{"compound": "Sc2WO6", "space_group": "Pbcn", "method": "r²SCAN", "calculated Eg [eV]": 3.35}
{"compound": "Rb6Fe6SnSi17O48", "space_group": "P1, no. 1", "method": "r2SCAN+U", "calculated Eg [eV]": 3.59}
{"compound": "Sc3As", "space_group": "Cmcm, no. 63", "method": "r²SCAN", "calculated Eg [eV]": 0.00}
{"compound": "TlBO2", "space_group": "R-3c", "method": "HSE06", "calculated Eg [eV]": 3.77}
{"compound": "LuPaZrO6", "space_group": "C2/c, no. 15", "method": "HSE06", "calculated Eg [eV]": 4.84}
{"compound": "silver thioarsenate", "space_group": "Pmn2_1, no. 31", "method": "r2SCANh", "calculated Eg [eV]": 1.56}
{"compound": "LiZn2Ta2F15", "space_group": "P2/c, no. 13", "method": "HSE06", "calculated Eg [eV]": 6.64}
{"compound": "Sr5In4", "space_group": "Pnma", "method": "r²SCAN", "calculated Eg [eV]": 0.00}
{"compound": "Pb31TeSe32", "space_group": "Cm, no. 8", "method": "HSEsol", "calculated Eg [eV]": 0.53}
{"compound": "EuZn7V16O48", "space_group": "C2/m, no. 12", "method": "r²SCAN", "calculated Eg [eV]": 0.10}
{"compound": "Ba6Ti3Te2O18", "space_group": "Imm2", "method": "r²SCAN", "calculated Eg [eV]": 3.28}
{"compound": "SrCuSb", "space_group": "P6_3/mmc, no. 194", "system": "no spin", "method": "r2SCAN+rVV10", "calculated Eg [eV]": 0.05}
{"compound": "SrSi4O9", "space_group": "Pbcm, no. 57", "method": "HSE06", "calculated Eg [eV]": 6.49}
{"compound": "Zr2Co3Ga", "space_group": "P6_3/mmc, no. 194", "method": "PBEsol", "calculated Eg [eV]": 0.00}
{"compound": "Zr4Pt13Au3", "space_group": "C2/m, no. 12", "method": "r²SCAN", "calculated Eg [eV]": 0.00}
{"compound": "KLiAgSbSe2S2", "space_group": "C2", "method": "HSE06", "calculated Eg [eV]": 2.03}
{"compound": "Rh3Nb4O14", "space_group": "P4_2/mnm, no. 136", "method": "r²SCAN", "calculated Eg [eV]": 0.00}
{"compound": "Ni2SbTe2", "space_group": "P63/mmc", "method": "HSE06", "calculated Eg [eV]": 0.00}
{"compound": "NbPd2", "space_group": "Immm", "method": "r²SCAN", "calculated Eg [eV]": 0.00}
{"compound": "La2Pd2O7", "space_group": "Fd-3m, no. 227", "method": "r²SCAN", "calculated Eg [eV]": 0.80}
{"compound": "RbPb26Se26F", "space_group": "Fm-3m, no. 225", "method": "HSEsol", "calculated Eg [eV]": 0.79}
{"compound": "cadmium peroxide", "space_group": "Pnnm, no. 58", "method": "HSE06", "calculated Eg [eV]": 2.69}
{"compound": "Cu2B2SeS3", "space_group": "C2, no. 5", "method": "HSE06", "calculated Eg [eV]": 2.54}
{"compound": "Ca15PbO16", "space_group": "Im-3m, no. 229", "method": "HSE06", "calculated Eg [eV]": 3.82}
{"compound": "BaCu2O4", "space_group": "P4/mnc", "method": "HSE06", "calculated Eg [eV]": 2.83}
{"compound": "Li4(BH4)(NH2)3", "space_group": "I213", "method": "HSE06", "calculated Eg [eV]": 5.21}
{"compound": "cadmium silicon arsenide", "space_group": "Pna2_1, no. 33", "method": "HSE06", "calculated Eg [eV]": 1.56, "experiment": "CdSiAs2 (I-42d): band gap 1.55 eV"}
{"compound": "Mg4NiV3P16O48", "space_group": "P-1", "method": "r2SCAN+U", "calculated Eg [eV]": 1.48}
{"compound": "Na2PdC2", "space_group": "P-3m1, no. 164", "method": "HSE06", "calculated Eg [eV]": 1.49, "experiment": "smallest direct gap 2.09 eV (powder, diffuse reflectance)"}
{"compound": "Cd4SiS4Cl4", "space_group": "F-43m", "method": "HSE06", "calculated Eg [eV]": 2.09}
{"compound": "PbNb8O21", "space_group": "P2/c, no. 13", "method": "HSE06", "calculated Eg [eV]": 3.82}
{"compound": "Sr3SiN3", "space_group": "R-3, no. 148", "method": "HSE06", "calculated Eg [eV]": 0.56}